DFT results

Q: What does PBEsol+DMFT give for RuPt2AgCu4 in R-3m (+0.5% biaxial strain in the (11-20) plane)?
A: The calculated band gap Eg is 0.00 eV.

Task: estimate the MACE-MPA-0 (machine-learned potential) result for ψ-Au3In2 (biaxial ε∥ = +1.6%, (10-10) plane).
Answer: E(ε) − E(0) 0.534 meV per atom and average in-plane stress (tensile positive) 0.297 GPa

Task: estimate the PET-OMat-S (machine-learned potential) result for Mn3Fe6Co2Ni4 in P-1.
Answer: formation energy 0.03 eV/atom

Task: estimate the Stillinger-Weber (force field) result for Hg2Zn3Se4Te in Imm2.
Answer: volume 25.8 Å3/atom

Task: estimate the DFT-r2SCAN result for Pb2CaB6O12 in R-3.
Answer: calculated band gap Eg 4.84 eV

Task: estimate the BEEF-vdW result for Sn2GePb in I-42d.
Answer: DOS within ~0.2 eV of EF 0.159 states/eV per atom

Q: What does GFN1-xTB (tight binding) give for Ru9Ni in P-6m2 (biaxial ε∥ = -3.6%, (0001) plane)?
A: The E(ε) − E(0) is 57.24 meV per atom and the average in-plane stress (tensile positive) is -20.38 GPa.

As measured, unstrained Bi2O3 (P21/c) has a volume of 16.47 Å³/atom (diffraction).
Q: What does DFT-PBEsol give for α-Bi2O3 in P21/c (+2% uniaxial strain along [100])?
A: The volume is 16.3 Å3/atom.

Task: estimate the DFT-PBEsol result for TiNbMo14 in Cmmm (-1.5% [001] uniaxial strain) (remark: doubtful).
Answer: E(ε) − E(0) 3.377 meV per atom

Q: What does rVV10 give for C7H5NO5 in P-1 (biaxial ε∥ = -1.5%, (001) plane) (remark: doubtful)?
A: The electron effective mass m* is 3.35 mₑ.

Task: estimate the r²SCAN+D3(BJ)-ATM result for La4PSe3 in I4/mmm.
Answer: DOS within ~0.2 eV of EF 0.486 states/eV per atom

Task: estimate the DFT-HSE06 result for La2AgAuO4 in P-1 (+1% [010] uniaxial strain).
Answer: calculated smallest valence-to-conduction band gap at the same k-point 3.032 eV, E(ε) − E(0) 0.405 meV per atom and σ (uniaxial, tension positive) 0.801 GPa

Task: estimate the PET-MAD-S 1.6 (machine-learned potential) result for Sc5Al in P-62m.
Answer: volume 23.0 Å3/atom

Task: estimate the DFT-PBEsol result for MgZr2Mo in P4/mmm (+2.25% axial strain along [001] at fixed cross-section).
Answer: DOS within ~0.2 eV of EF 0.989 states/eV per atom, ⟨vF⟩ 3.071 10⁵ m/s, E(ε) − E(0) 2.524 meV per atom and σ (uniaxial, tension positive) 1.735 GPa

Task: estimate the MS-B86bl result for Ba3Nb2TiO9 in P-3m1 (remark: doubtful: it includes the strain energy of another functional's geometry).
Answer: formation energy -2.86 eV/atom

Q: What does r²SCAN+D3(BJ) give for C12H12Cl4AuN2 in P-1 (pressure: 0.5 GPa)?
A: The calculated band gap Eg is 0.00 eV.